HSE06 run on La2CaGeCl4 in R-3m, No. 166 finished: theoretical direct band gap = 0.83 eV
HSE06 run on Li3FeF6 (lithium hexafluoroferrate) in R3, No. 146 finished: theoretical direct band gap = 5.40 eV, density = 3.16 g/cm^3
HSE06 run on cubic titanium disulfide in Fd-3m, No. 227 finished: theoretical direct band gap = 0.25 eV
r2SCAN run on Li2CdGe (lithium cadmium germanide) in F-43m, No. 216 finished: theoretical direct band gap = 0.06 eV
HSE06 run on PbI2 (lead iodide) in P21/m, No. 11 finished: theoretical direct band gap = 3.01 eV; vs experimental value: PbI2 (hexagonal, P-3m1): band gap 2.3 eV (300 K, direct)
r²SCAN+rVV10 run on HfPb3SiS7 in P-3, No. 147 finished: theoretical direct band gap = 0.95 eV
HSE06 run on Ti4OS7 in P21/m, No. 11 finished: theoretical direct band gap = 0.73 eV
HSE06 run on SnPBr in P3m1, No. 156 finished: theoretical direct band gap = 2.29 eV
HSE06 run on KAuSe in Cmcm finished: theoretical direct band gap = 3.08 eV, theoretical band gap with SOC = 2.62 eV
HSE06 run on ZnPt(CN)4 in P-42m finished: theoretical direct band gap = 3.46 eV
HSE06 run on InCuGeS4 in I-4, No. 82 finished: theoretical direct band gap = 2.32 eV
HSE06 run on CsCuF4 (cesium copper fluoride) in I4/mcm, No. 140 finished: theoretical direct band gap = 4.11 eV
HSE06 run on HgSbO3 in P-31m, No. 162 finished: theoretical direct band gap = 2.13 eV
HSE06 run on anti-PbCl2-type cesium sulfide finished: theoretical direct band gap = 3.30 eV
HSE06 run on Sr(SCN)2 (strontium thiocyanate) in C2/c, No. 15 finished: theoretical direct band gap = 5.08 eV
HSE06 run on GeSe in Cmc21 finished: theoretical direct band gap = 1.35 eV; vs experimental value: GeSe (orthorhombic layered, Pnma): smallest direct gap 1.21 eV (300 K, photoreflectance)